Simulation summary

DFT (LDA) run on cubic trisodium antimonide, uniaxial strain ∥ [001]: -0.5% finished: volume = 24.4 Å³ per atom [experimental value: unstrained Na3Sb (P63/mmc): volume 29.48 Å³/atom (diffraction)]
DFT (LDA) run on scheelite-type barium tungsten oxide [I4₁/a], +3% equibiaxial strain in (001) finished: volume = 16.2 Å³ per atom
DFT-PBEsol run on C₄Hf₃Zr [P4/mmm] finished: volume = 12.3 Å³ per atom
DFT-PBEsol run on LaNaPbSeTe₂ [Cmcm] finished: volume = 30.2 Å³ per atom
DFT-PBEsol run on NiSiTa [F4̄3m], at 10 GPa finished: volume = 14.1 Å³ per atom
DFT-PBEsol run on Al₆AsP₅ [C222], uniaxial strain ∥ [010]: +0.8% finished: volume = 21.0 Å³ per atom
GAM run on Ag2ZnPbSe4 [I-4] finished: volume = 30.2 Å³ per atom
DFT-PBEsol run on Au₂MgSc [P6₃/mmc] finished: volume = 18.9 Å³ per atom
rVV10 run on Mn₅SbTe₂ [I4/mmm] finished: volume = 18.9 Å³ per atom
AM05 run on Ge3Si [P3m1], -1% biaxial strain in the (0001) plane finished: volume = 21.9 Å³ per atom
hybrid DFT (HSE06) run on PtTa₄ [C2/m] finished: volume = 17.3 Å³ per atom
r2SCAN+D3(BJ)-ATM run on Al₃Ru [P4₂/mnm] finished: volume = 17.1 Å³ per atom
hybrid DFT (HSE06) run on SrMgHgN2 [I4mm] finished: volume = 17.3 Å³ per atom
DFT-PBEsol run on GeHfY [P4/nmm] finished: volume = 22.1 Å³ per atom
Stillinger-Weber (force field) run on S₂TeZn₃ [P3m1], -1.5% equibiaxial strain in (0001) finished: volume = 22.6 Å³ per atom
HISS run on F₆GeMn [P1̄] finished: volume = 13.9 Å³ per atom
SevenNet-l3i5 (machine-learned potential) run on AsBi₂SSe [C2/m] finished: volume = 28.9 Å³ per atom
MACE-MPA-0+D3(BJ) (machine-learned potential) run on In3Ga5P2As6 [R3m] finished: volume = 24.3 Å³ per atom
PET-OMAD-S+D3(BJ) (machine-learned potential) run on AlAs₂B [P4̄m2], +1% equibiaxial strain in (001) finished: volume = 17.8 Å³ per atom
DFT-PBEsol run on FrTe₂Y [P6₃/mmc] finished: volume = 38.5 Å³ per atom
PET-OMAD-S (machine-learned potential) run on Mg₂SeTe [R3̄m], -2.4% equibiaxial strain in (0001) finished: volume = 22.2 Å³ per atom
PET-MAD-S 1.6 (machine-learned potential) run on CdCu₄Sc [F4̄3m], +1.2% equibiaxial strain in (110) finished: volume = 14.4 Å³ per atom
PET-OMat-S (machine-learned potential) run on AuCuNi₂Sn₈ [I4/mmm] finished: volume = 22.7 Å³ per atom
PET-OMat-S (machine-learned potential) run on β-tin Ge [I41/amd] finished: volume = 19.3 Å³ per atom [experimental value: Ge (Fd-3m): volume 22.64 Å³/atom (298 K, diffraction)]
SG4 run on Au₃Cu₂La [P6/mmm] finished: volume = 18.3 Å³ per atom
OFR2 run on CaCs₂S₂ [Ibam] finished: volume = 36.5 Å³ per atom
DFT (r2SCAN) run on Ta4ZrNb [P2/m] finished: volume = 18.8 Å³ per atom
rev-vdW-DF2 run on CuPt₇ [Fm3̄m] finished: volume = 15.0 Å³ per atom [experimental value: volume 14.77 Å³/atom (diffraction)]
hybrid DFT (HSE06) run on cubic indium mononitride, +1.6% equibiaxial strain in (001) finished: volume = 15.7 Å³ per atom [experimental value: unstrained InN (P63mc): volume 15.39 Å³/atom (diffraction)]
PET-OMat-S (machine-learned potential) run on dimanganese phosphide (Mn₂P) [I4/mcm] finished: volume = 11.0 Å³ per atom [experimental value: Mn2P (P-62m): volume 12.26 Å³/atom (diffraction)]
DFT-PBEsol run on Si7C [I-42m], at 2.5 GPa finished: volume = 16.7 Å³ per atom
hybrid DFT (HSE06) run on GeO₄Sr₃ [Amm2] finished: volume = 16.3 Å³ per atom